{"compound": "Li3CaVN3", "space_group": "R-3", "method": "r2SCAN", "unsigned quadrupole coupling constant (QCC) of Ca [MHz]": 1.43, "highest-frequency Ca NQR line [MHz]": 0.306, "V_zz at the V nucleus [×10²¹ V/m²]": 10.1, "EFG asymmetry parameter η at the V site": 0.00, "unsigned quadrupole coupling constant (QCC) of V [MHz]": 12.8, "highest-frequency V NQR line [MHz]": 2.73}
{"compound": "hexagonal Ni3Ir", "space_group": "#194", "method": "r2SCAN", "net spin moment [μB/atom]": 0.88}
{"compound": "tetragonal CsRbK2OCl2", "space_group": "#107", "method": "r2SCAN+rVV10", "effective mass of electrons in the (001) plane [m_0]": 0.46, "electron effective mass m_e* along the c direction [m_0]": 0.52}
{"compound": "RbTaBr6", "space_group": "F-43m", "method": "HSE06", "calculated band-gap energy [eV]": 2.76}
{"compound": "hexagonal BaPd4Ga6", "space_group": "#187", "method": "r2SCAN", "E_form [eV/atom]": -0.59}
{"compound": "orthorhombic LaAuZn3", "space_group": "#63", "method": "r2SCAN", "real dielectric function ε_1(633 nm)": -7.8, "imaginary part of the dielectric constant at a wavelength of 633 nm": 16}
{"compound": "rhombohedral Sc8C3NSe3", "space_group": "#166", "method": "r2SCAN", "calculated band-gap energy [eV]": 0.00}
{"compound": "orthorhombic YTaO4", "space_group": "#36", "method": "r2SCAN", "E above hull [meV atom⁻¹]": 89, "cohesive energy of the solid [eV/atom]": 7.38, "mass density [g/cc]": 7.05, "ΔH_f (incl. SOC) [eV/atom]": -3.472, "measured": "YTaO4 (M' monoclinic, P2/c): formation enthalpy -2067 kJ/mol (powder, 298 K, oxide melt solution calorimetry with literature oxide enthalpies); YTaO4 (phase not stated): density 7.5 g/cm³ (Nb-activated phosphor)"}
{"compound": "NbRu3P2", "space_group": "Pmc21", "method": "r2SCAN", "Nb 4d orbital occupancy per atom": 4.2, "occupied Nb 4d band center relative to the Fermi level [eV]": -3.18, "Ru 4d orbital occupancy per atom": 7.2, "occupied Ru 4d band center relative to the Fermi level [eV]": -3.15, "P 3p orbital occupancy per atom": 3.4, "occupied P 3p band center relative to the Fermi level [eV]": -5.75}
{"compound": "monoclinic Ca2(O2)Br3", "space_group": "#12", "method": "r2SCAN+rVV10", "mean Bader atomic volume of calcium [Å^3]": 13.4, "mean Bader atomic volume of oxygen [Å^3]": 14.4, "mean Bader atomic volume of bromine [Å^3]": 36.1}
{"compound": "monoclinic C8H20N2NiO6", "space_group": "#14", "method": "r2SCAN+rVV10", "site-resolved magnetic moment (Ni) [μB]": 1.64}
{"compound": "MoFe2", "space_group": "Fd-3m", "method": "r2SCAN", "real dielectric function ε_1(633 nm)": 8.8, "imaginary part of the dielectric constant at a wavelength of 633 nm": 38}
{"compound": "cubic YRh4Sn", "space_group": "#216", "method": "r2SCAN", "Sn 5p orbital occupancy per atom": 2.5, "occupied Sn 5p band center relative to the Fermi level [eV]": -3.83}
{"compound": "orthorhombic V12CrAl3", "space_group": "#47", "method": "r2SCAN", "Bader partial charge averaged over V sites [e]": 0.18, "Bader partial charge averaged over Cr sites [e]": -0.80, "Bader partial charge averaged over Al sites [e]": -0.44}
{"compound": "tetragonal YSc4Mg5", "space_group": "#123", "method": "r2SCAN", "maximum ρλ over the transport axes [×10⁻¹⁶ Ω m²]": 20.9, "degree of spin polarization of the current [%]": 0.0}
{"compound": "Cu4PtO5", "space_group": "P2/m", "method": "r2SCAN", "splitting between the top valence band and the next same-spin band [eV]": 0.05}
{"compound": "monoclinic FeCr2O8(NO2)", "space_group": "#12", "method": "r2SCAN+U+rVV10", "Bader partial charge averaged over Fe sites [e]": 2.02, "Bader partial charge averaged over Cr sites [e]": 2.21, "Bader partial charge averaged over N sites [e]": 1.03, "Bader partial charge averaged over O sites [e]": -0.75}
{"compound": "orthorhombic UNiRuPt", "space_group": "#47", "method": "r2SCAN", "site-resolved magnetic moment (U) [μB]": 0.72, "site-resolved magnetic moment (Ni) [μB]": -0.21, "site-resolved magnetic moment (Ru) [μB]": -0.27, "site-resolved magnetic moment (Pt) [μB]": -0.05}
{"compound": "monoclinic TlIn2GaBr4", "space_group": "#10", "method": "r2SCAN+rVV10", "NN Ga–Br separation [Å]": 3.16, "NN In–Br separation [Å]": 3.23, "NN Tl–Br separation [Å]": 3.25}
{"compound": "trigonal SrLa2Ru", "space_group": "#164", "method": "r2SCAN", "spectral reflectance R(λ) at 450 nm [%]": 47, "spectral reflectance R(λ) at 550 nm [%]": 51, "spectral reflectance R(λ) at 633 nm [%]": 52, "spectral reflectance R(λ) at 650 nm [%]": 52}
{"compound": "orthorhombic Sr3Se2S", "space_group": "#71", "method": "r2SCAN+rVV10", "m_h* (∥ a) [m_0]": 0.70, "hole effective mass along the c axis [m_0]": 0.87, "hole effective mass along the b axis [m_0]": 1.0}
{"compound": "U2Cm3O10", "space_group": "Cm", "method": "r2SCAN+U", "volume per atom [Å³/atom]": 13.4}
{"compound": "monoclinic Zr4Nb2C3Bi3", "space_group": "#15", "method": "r2SCAN", "Zr 4d partial density of states at the Fermi level per eV per Zr atom": 0.68, "Nb 4d partial density of states at the Fermi level per eV per Nb atom": 0.79, "C 2p partial density of states at the Fermi level per eV per C atom": 0.078, "Bi 6s partial density of states at the Fermi level per eV per Bi atom": 0.017, "Bi 6p partial density of states at the Fermi level per eV per Bi atom": 0.43}
{"compound": "CaVF7", "space_group": "P21/m", "method": "r2SCAN shifted to the HSE06 gap", "refractive index at 589 nm for light polarized along b": 1.72, "refractive index at 589 nm nearly normal to the bc plane": 1.74, "RI at 589 nm (9° from the c axis)": 1.78}